Simulation summary

MACE-MPA-0 (machine-learned potential) predicts that Mn3Fe5 (Cmm2) (remark: without LO-TO splitting) has a highest phonon wavenumber at q = 0 (without LO–TO splitting) of 242 cm^-1.

Stillinger-Weber (force field) predicts that wurtzite GaN (P63mc) (+3% biaxial strain in the (11-20) plane, other dimensions held) (remark: without LO-TO splitting) has a highest phonon wavenumber at q = 0 (without LO–TO splitting) of 823 cm^-1. In experiments on unstrained GaN (P63mc), the highest zone-centre phonon is 692 cm⁻¹ (300 K, inelastic x-ray scattering).

PET-OMat-S (machine-learned potential) predicts that an isolated sheet of BiSbSeTe2 (under an in-plane biaxial strain of +1.5%) (remark: without LO-TO splitting) has a highest phonon wavenumber at q = 0 (without LO–TO splitting) of 167 cm^-1.

SevenNet-0 (machine-learned potential) gives orthorhombic IrNi3 (Pmm2, #25) (remark: without LO-TO splitting) a highest phonon wavenumber at q = 0 (without LO–TO splitting) of 264 cm^-1.

GFN1-xTB (tight binding) gives cubic boron monoarsenide (strained +3.38% in shear between [001] and [110]) (remark: without LO-TO splitting) a highest phonon wavenumber at q = 0 (without LO–TO splitting) of 720 cm^-1. As measured, unstrained BAs (zinc blende, F-43m) has a highest zone-centre phonon of 698 cm⁻¹ (single crystal, 294 K, Raman spectroscopy).

MACE-MPA-0 (machine-learned potential) predicts that hexagonal Co4GePt (P-6m2, #187) (remark: without LO-TO splitting) has a highest phonon wavenumber at q = 0 (without LO–TO splitting) of 259 cm^-1.

GFN1-xTB (tight binding) predicts that rhombohedral carborundum (R-3m, #166) (remark: without LO-TO splitting) has a highest phonon wavenumber at q = 0 (without LO–TO splitting) of 835 cm^-1. In experiments on SiC (3-layer polytype, F-43m), the highest zone-centre phonon is 795 cm⁻¹ (Raman).

GFN1-xTB (tight binding) gives trigonal ordered Sn0.375Ge0.625 (P3m1, #156) (remark: without LO-TO splitting) a highest phonon wavenumber at q = 0 (without LO–TO splitting) of 237 cm^-1.

revPBE+D3(BJ) predicts that NaInSe2 (R-3m) (remark: without LO-TO splitting) has a highest phonon wavenumber at q = 0 (without LO–TO splitting) of 217 cm^-1.

PET-OMat-S+D3(BJ) (machine-learned potential) gives WS2 (P63/mmc) (remark: without LO-TO splitting) a highest phonon wavenumber at q = 0 (without LO–TO splitting) of 436 cm^-1. When it is measured, the highest zone-centre phonon is 438.3 cm⁻¹ (powder, 300 K, infrared reflectance).

PBEsol gives cubic ordered Ba0.5Sr0.5ZrO3 (Fm-3m, #225) (remark: without LO-TO splitting) a highest phonon wavenumber at q = 0 (without LO–TO splitting) of 824 cm^-1.

r2SCAN predicts that wurtzite indium monophosphide (remark: without LO-TO splitting) has a highest phonon wavenumber at q = 0 (without LO–TO splitting) of 332 cm^-1. In experiments on InP (zinc blende, F-43m), the highest zone-centre phonon is 302 cm⁻¹ (confocal micro-Raman).

PET-OMat-S (machine-learned potential) predicts that an isolated sheet of niobium(IV) selenide (remark: without LO-TO splitting) has a highest phonon wavenumber at q = 0 (without LO–TO splitting) of 283 cm^-1.

SevenNet-l3i5 (machine-learned potential) gives trirutile zinc tantalate (remark: without LO-TO splitting) a highest phonon wavenumber at q = 0 (without LO–TO splitting) of 850 cm^-1.

PBE predicts that hexagonal ScSrGeH (P-6m2, #187) (remark: without LO-TO splitting) has a highest phonon wavenumber at q = 0 (without LO–TO splitting) of 646 cm^-1.

PBE+D3(BJ) predicts that MgCdTe2 (P-4m2) (remark: without LO-TO splitting) has a highest phonon wavenumber at q = 0 (without LO–TO splitting) of 271 cm^-1.

PET-MAD-S 1.6 (machine-learned potential) predicts that tetragonal ordered Hg0.2Zn0.8S (I-4m2, #119) (remark: without LO-TO splitting) has a highest phonon wavenumber at q = 0 (without LO–TO splitting) of 318 cm^-1.

PET-OMAD-S (machine-learned potential) gives Ge5Si (Imm2) (+0.75% biaxial strain in the (001) plane) (remark: without LO-TO splitting) a highest phonon wavenumber at q = 0 (without LO–TO splitting) of 374 cm^-1.

r2SCAN predicts that trigonal ordered Cd0.5Hg0.5S (P3m1, #156) (remark: without LO-TO splitting) has a highest phonon wavenumber at q = 0 (without LO–TO splitting) of 290 cm^-1.

PET-MAD-S 1.6 (machine-learned potential) predicts that rhombohedral GeBi2Se2Te2 (R3m, #160) (remark: without LO-TO splitting) has a highest phonon wavenumber at q = 0 (without LO–TO splitting) of 173 cm^-1.

LDA gives trigonal Ga3PAsSb (P3m1, #156) (remark: without LO-TO splitting) a highest phonon wavenumber at q = 0 (without LO–TO splitting) of 346 cm^-1.

PBE predicts that ScInN2 (R-3m) (remark: without LO-TO splitting) has a highest phonon wavenumber at q = 0 (without LO–TO splitting) of 594 cm^-1.

SevenNet-0 (machine-learned potential) gives orthorhombic W3VZr2 (Cmmm, #65) (remark: without LO-TO splitting) a highest phonon wavenumber at q = 0 (without LO–TO splitting) of 296 cm^-1.

PBEsol gives NbCoSn (F-43m) (-1.5% biaxial strain in the (001) plane) (remark: without LO-TO splitting) a highest phonon wavenumber at q = 0 (without LO–TO splitting) of 269 cm^-1.